DFT results

When VIr (P4/mmm) is measured, the volume is 14.00 Å³/atom (diffraction). We ran DFT-PBE on VIr [Pmma, #51] and found that its volume is 13.9 Å³/atom.
When KTlAlF5 [Amm2, #38] is calculated with DFT-r2SCAN, the volume is 17.0 Å³/atom.
When Mn4NBr5 [P1, #1] is calculated with r²SCAN+U+rVV10, the volume is 24.9 Å³/atom.
Experimentally, CdTiO3 (R-3) has a volume of 11.85 Å³/atom (diffraction). When ilmenite CdTiO3 [R-3] is calculated with DFT-HSE06, the volume is 11.8 Å³/atom.
We ran DFT-PBE on LiBe2BO4 [Pmn2_1, #31] and found that its volume is 7.2 Å³/atom.
When Ti3Cu2P4 [P-3m1, #164] is calculated with DFT-r2SCAN, the volume is 15.0 Å³/atom.
When Co4O(PO4)2Cl [P-1, #2] is calculated with r²SCAN+U, the volume is 12.2 Å³/atom.
When ZnNiMn3O8 [P1] is calculated with DFT-PBE, the volume is 10.1 Å³/atom.
We ran DFT-r2SCAN on CoNiSi [Pnma, #62] and found that its volume is 10.6 Å³/atom.
We ran DFT-r2SCAN on NaCuCdS2 [P3m1] and found that its volume is 20.0 Å³/atom.
When ZnBe2N2 [I4/mmm, #139] is calculated with DFT-r2SCAN, the volume is 10.1 Å³/atom.
When YCu6O8Cl [Fm-3m, #225] is calculated with DFT-r2SCAN, the volume is 12.1 Å³/atom.
When Li2CaGeO4 (I-42m) is measured, the volume is 10.89 Å³/atom (diffraction). When Li2CaGeO4 [I-42m, #121] is calculated with r²SCAN+rVV10, the volume is 10.7 Å³/atom.
When Sb4As2Te3 [P-3m1, #164] is calculated with r²SCAN+rVV10, the volume is 29.4 Å³/atom.
When Ca9Si3Sb2 [P-3m1, #164] is calculated with DFT-r2SCAN, the volume is 31.9 Å³/atom.
When PtBe [P6_3/mmc, #194] is calculated with DFT-r2SCAN, the volume is 11.9 Å³/atom.
When Pb2ScPaO6 [R3, #146] is calculated with DFT-r2SCAN, the volume is 15.1 Å³/atom.
Measurements on AlPS4 (P222) find a volume of 23.99 Å³/atom (diffraction). When AlPS4 [P222] is calculated with r²SCAN+rVV10, the volume is 25.2 Å³/atom.
We ran DFT-r2SCAN on ThRhGe [Pnma, #62] and found that its volume is 20.4 Å³/atom.
We ran DFT-r2SCAN on Cs3Sc4S8 [R-3m] and found that its volume is 27.0 Å³/atom.
We ran DFT-r2SCAN on PbGeF8 [C2/m, #12] and found that its volume is 13.8 Å³/atom.
We ran DFT-r2SCAN on Hf2ZrNi9 [R-3m, #166] and found that its volume is 12.7 Å³/atom.
We ran DFT-PBE on Cs12Au2S5 [Imm2, #44] and found that its volume is 51.9 Å³/atom.
We ran DFT-r2SCAN on V3Fe4Sn [I4/mmm, #139] and found that its volume is 13.5 Å³/atom.
When AgInTe2 (I-42d) is measured, the volume is 33.02 Å³/atom (diffraction). When AgInTe2 [Pma2, #28] is calculated with r²SCAN+rVV10, the volume is 33.6 Å³/atom.
In the lab, ErMoB3 (P21/m) shows a volume of 11.31 Å³/atom (diffraction). We ran DFT-PBE on ErMoB3 [P2_1/m, #11] (no spin) and found that its volume is 11.4 Å³/atom.
When ZrO2 (P21/c) is measured, the volume is 11.88 Å³/atom (diffraction). When ZrO2 [P-43m, #215] is calculated with DFT-HSE06, the volume is 11.0 Å³/atom.
We ran r²SCAN+U on Li2Fe3O5 [C2/m, #12] and found that its volume is 9.4 Å³/atom.
We ran r²SCAN+rVV10 on YCoSi2 [Cmcm] and found that its volume is 16.0 Å³/atom.
When NiMnF6 [Pn-3, #201] is calculated with r²SCAN+U, the volume is 12.2 Å³/atom.
When Ta2V3Si [P63/mmc] is calculated with DFT-r2SCAN, the volume is 14.6 Å³/atom.
When CsCuFe2S4 [C2, #5] is calculated with DFT-r2SCAN, the volume is 26.3 Å³/atom.